Task: estimate the non-SCC DFTB (tight binding) result for silicon(IV) oxide in C222₁, orthorhombic.
Answer: atomic volume 14 Å^3/atom
As measured, SiO2 (C2221) has a volume of 15.08 Å³/atom (diffraction).

Q: What does PBEsol+SOC give for 1T-VS2 in P-3m1 (+1.12% shear strain between [11-20] and [0001])?
A: The magnetization M is 0.2 μB/atom.

Task: estimate the r2SCAN meta-GGA result for Co1 Cu2 O4 Sr1 in P4/mmm, tetragonal (remark: doubtful: the cell isn't fully relaxed).
Answer: ΔEf -1.4 eV atom⁻¹

Q: What does r2SCAN meta-GGA give for ordered HgS₀.₂₅Te₀.₇₅ in Amm2, orthorhombic (at the lattice parameters of Cd₄STe₃)?
A: The average nearest-neighbor distance ⟨dNN⟩ is 2.696 angstrom and the average distance from the Hg site to its 4 nearest neighbors is 2.770 angstrom.

Q: What does DFT (PBEsol) give for Au1 Pt1 in R3̄m, rhombohedral (at the lattice parameters of PtPd)?
A: The DOS within ~0.2 eV of EF is 0.582 states/eV per atom and the ⟨vF⟩ is 6.630 10⁵ m/s.

Q: What does M05-2X give for theta-aluminum(III) oxide (uniaxially strained by -1.5% along [010], zero transverse strain)?
A: The theoretical band-gap energy is 10.4 eV.
Measurements on unstrained Al2O3 (θ, C2/m) find a band gap of 7.4 eV.

Task: estimate the MACE-MPA-0 (machine-learned potential) result for Al1 B1 Ba1 O6 Sn1 in R3, rhombohedral.
Answer: highest phonon frequency at q = 0 for the cell used in the calculation 1060 1/cm

Q: What does r²SCAN+SOC give for CaAl2SiSn in P3m1 (on the lattice of SrAl2SiSn)?
A: The DOS within ~0.2 eV of EF is 0.161 states/eV per atom.